{"compound": "B20 FeSi", "system": "ε_biax = +1% in the (111) plane", "method": "r2SCAN", "a-axis length [Å]": 4.427, "mass density [g/cm³]": 6.428, "average nearest-neighbor distance [Å]": 2.266, "shortest Fe–neighbor distance in the first coordination shell [Å]": 2.249, "largest Fe–ligand distance in the first coordination shell [Å]": 2.728, "(111) out-of-plane strain [%]": -0.503, "experimental value": "unstrained FeSi (P213): density = 6.16 g/cm³ (X-ray); unstrained FeSi (cubic, P213): a = 4.49 Å"}
{"compound": "Bi4S3Te3", "space_group": "R3m", "system": "ε_biax = +1% in the (0001) plane", "method": "PBE+D3(BJ)", "a-axis length [Å]": 4.228, "cell parameter along the c axis [Å]": 57.02, "mass density [g/cm³]": 7.417, "average nearest-neighbor distance [Å]": 2.961, "shortest S–neighbor distance in the first coordination shell [Å]": 2.783, "largest S–ligand distance in the first coordination shell [Å]": 3.014}
{"compound": "LaRu3Si2", "space_group": "P6/mmm", "system": "at 12 GPa", "method": "PBE", "a-axis length [Å]": 5.570, "cell parameter along the c axis [Å]": 3.540, "mass density [g/cm³]": 8.700, "average nearest-neighbor distance [Å]": 2.529, "shortest Ru–neighbor distance in the first coordination shell [Å]": 2.391, "largest Ru–ligand distance in the first coordination shell [Å]": 2.391, "experimental value": "LaRu3Si2 (P6/mmm) at ambient pressure: a = 5.676, c = 3.558 Å (powder XRD at room temperature)"}
{"compound": "MoReSe3S", "system": "sheet, +2.4% uniaxial strain along a shortest lattice vector", "method": "PBEsol", "a-axis length [Å]": 6.472, "lattice parameter b [Å]": 11.10, "average nearest-neighbor distance [Å]": 2.454, "distance between the outermost atomic planes [Å]": 3.554, "shortest Se–neighbor distance in the first coordination shell [Å]": 2.484, "largest Se–ligand distance in the first coordination shell [Å]": 2.564}
{"compound": "CdS2Zn", "space_group": "P3m1", "method": "PBE", "a-axis length [Å]": 4.008, "cell parameter along the c axis [Å]": 6.630, "mass density [g/cm³]": 4.355, "average nearest-neighbor distance [Å]": 2.412}
{"compound": "C3Si3Sn2Zr2", "space_group": "P3m1", "method": "r2SCAN", "a-axis length [Å]": 3.203, "cell parameter along the c axis [Å]": 18.62, "mass density [g/cm³]": 5.422, "average nearest-neighbor distance [Å]": 2.139, "shortest Si–neighbor distance in the first coordination shell [Å]": 1.814, "largest Si–ligand distance in the first coordination shell [Å]": 1.958}
{"compound": "Ba2O6TiZr", "space_group": "P4/mmm", "method": "PBE", "a-axis length [Å]": 5.821, "cell parameter along the c axis [Å]": 4.150, "mass density [g/cm³]": 6.020, "average nearest-neighbor distance [Å]": 2.204, "shortest Ba–neighbor distance in the first coordination shell [Å]": 2.910, "largest Ba–ligand distance in the first coordination shell [Å]": 2.923}
{"compound": "FeSe", "space_group": "Cmme", "system": "ε_biax = +1.2% in the (001) plane", "method": "rev-vdW-DF2", "a-axis length [Å]": 5.147, "lattice parameter b [Å]": 5.242, "cell parameter along the c axis [Å]": 5.504, "mass density [g/cm³]": 6.031, "average nearest-neighbor distance [Å]": 2.333, "shortest Se–neighbor distance in the first coordination shell [Å]": 2.333, "experimental value": "FeSe (Cmme): a = 5.309, b = 5.331, c = 5.487 Å (50 K, neutron powder diffraction, on the paper's own axes); unstrained FeSe (P4/nmm): density = 6.78 g/cm³"}
{"compound": "Mo2Si6W", "space_group": "C222", "system": "uniaxial strain ∥ [100]: +2%", "method": "PBEsol", "a-axis length [Å]": 4.669, "lattice parameter b [Å]": 7.909, "cell parameter along the c axis [Å]": 6.540, "mass density [g/cm³]": 7.484, "average nearest-neighbor distance [Å]": 2.543, "shortest Si–neighbor distance in the first coordination shell [Å]": 2.530}
{"compound": "TaTiW6", "space_group": "Pmmm", "method": "r2SCAN", "a-axis length [Å]": 3.182, "lattice parameter b [Å]": 6.350, "cell parameter along the c axis [Å]": 6.391, "mass density [g/cm³]": 17.13, "average nearest-neighbor distance [Å]": 2.747, "shortest W–neighbor distance in the first coordination shell [Å]": 2.736}
{"compound": "CGeHfSn", "space_group": "R3m", "method": "PBEsol", "a-axis length [Å]": 3.688, "cell parameter along the c axis [Å]": 20.86, "mass density [g/cm³]": 7.739, "average nearest-neighbor distance [Å]": 2.299, "shortest Hf–neighbor distance in the first coordination shell [Å]": 2.197, "largest Hf–ligand distance in the first coordination shell [Å]": 2.197}
{"compound": "F3Li2Na", "space_group": "Immm", "system": "pressure: 3 GPa", "method": "PBEsol", "a-axis length [Å]": 2.904, "lattice parameter b [Å]": 4.283, "cell parameter along the c axis [Å]": 8.870, "mass density [g/cm³]": 2.826, "average nearest-neighbor distance [Å]": 1.993, "shortest Na–neighbor distance in the first coordination shell [Å]": 2.142}
{"compound": "Mo2TeS3", "space_group": "Cm", "system": "+2% uniaxial strain along [001]", "method": "PBE+D3(BJ)", "a-axis length [Å]": 25.83, "lattice parameter b [Å]": 3.219, "cell parameter along the c axis [Å]": 5.671, "mass density [g/cm³]": 5.990, "average nearest-neighbor distance [Å]": 2.456, "shortest Te–neighbor distance in the first coordination shell [Å]": 2.702}
{"compound": "AlGaO3", "space_group": "Cm", "system": "uniaxial strain ∥ [010]: +1%", "method": "PBE", "a-axis length [Å]": 12.16, "lattice parameter b [Å]": 3.042, "cell parameter along the c axis [Å]": 5.774, "mass density [g/cm³]": 4.634, "average nearest-neighbor distance [Å]": 1.844, "shortest O–neighbor distance in the first coordination shell [Å]": 1.790}
{"compound": "Ba2NbO6Zr", "space_group": "P4/mmm", "method": "PBE", "a-axis length [Å]": 5.914, "cell parameter along the c axis [Å]": 4.184, "mass density [g/cm³]": 6.295, "average nearest-neighbor distance [Å]": 2.242}
{"compound": "Tl", "space_group": "P63/mmc", "method": "PBEsol", "a-axis length [Å]": 3.493, "cell parameter along the c axis [Å]": 5.423, "mass density [g/cm³]": 11.84, "average nearest-neighbor distance [Å]": 3.379, "minimum distance from Tl to any other atom [Å]": 3.379, "experimental value": "a = 3.45, c = 5.514 Å (hexagonal), density = 11.84 g/cm³ (293 K)"}
{"compound": "InNi2Sb", "space_group": "Pmn21", "method": "PBE", "a-axis length [Å]": 3.814, "lattice parameter b [Å]": 6.149, "cell parameter along the c axis [Å]": 5.812, "mass density [g/cm³]": 8.623, "average nearest-neighbor distance [Å]": 2.574, "shortest Ni–neighbor distance in the first coordination shell [Å]": 2.509}
{"compound": "Ba2CaMnP3", "space_group": "Cmce", "method": "PBE", "a-axis length [Å]": 18.96, "lattice parameter b [Å]": 6.532, "cell parameter along the c axis [Å]": 12.56}
{"compound": "Fe2PtNi5", "space_group": "Pmm2", "system": "+1% uniaxial strain along [001]", "method": "PBEsol", "a-axis length [Å]": 3.557, "lattice parameter b [Å]": 3.557, "cell parameter along the c axis [Å]": 14.30, "mass density [g/cm³]": 11.01, "average nearest-neighbor distance [Å]": 2.478, "shortest Ni–neighbor distance in the first coordination shell [Å]": 2.461}
{"compound": "Ge2MgO5Sn", "space_group": "P3m1", "method": "rev-vdW-DF2", "a-axis length [Å]": 3.220, "cell parameter along the c axis [Å]": 14.99, "mass density [g/cm³]": 4.545, "average nearest-neighbor distance [Å]": 2.038}
{"compound": "N2SiZn", "space_group": "R3m", "system": "ε_biax = -0.8% in the (0001) plane", "method": "PBE+D3(BJ)", "a-axis length [Å]": 3.035, "cell parameter along the c axis [Å]": 15.62, "mass density [g/cm³]": 4.855, "average nearest-neighbor distance [Å]": 1.774, "shortest N–neighbor distance in the first coordination shell [Å]": 1.647, "largest N–ligand distance in the first coordination shell [Å]": 2.095}
{"compound": "trigonal Te", "space_group": "P3221", "system": "ε_biax = -2.25% in the (0001) plane", "method": "PBE+D3(BJ)", "a-axis length [Å]": 4.213, "cell parameter along the c axis [Å]": 6.079, "mass density [g/cm³]": 6.803, "average nearest-neighbor distance [Å]": 2.926, "shortest Te–neighbor distance in the first coordination shell [Å]": 2.926, "largest Te–ligand distance in the first coordination shell [Å]": 2.926, "experimental value": "unstrained Te (hexagonal chains, P3121): density = 6.25 g/cm³ (298 K); unstrained Te (hexagonal, P3121): a = 4.457, c = 5.927 Å"}
{"compound": "MoTe4W", "space_group": "P-3m1", "system": "uniaxial strain ∥ [0001]: -2%", "method": "rev-vdW-DF2", "a-axis length [Å]": 3.541, "cell parameter along the c axis [Å]": 27.61, "mass density [g/cm³]": 8.751, "average nearest-neighbor distance [Å]": 2.732, "shortest Te–neighbor distance in the first coordination shell [Å]": 2.729, "largest Te–ligand distance in the first coordination shell [Å]": 2.735}
{"compound": "Ti4Co7Ge6", "space_group": "Im-3m", "method": "PBEsol", "a-axis length [Å]": 7.558, "mass density [g/cm³]": 8.000, "average nearest-neighbor distance [Å]": 2.434, "shortest Ti–neighbor distance in the first coordination shell [Å]": 2.672, "largest Ti–ligand distance in the first coordination shell [Å]": 2.714}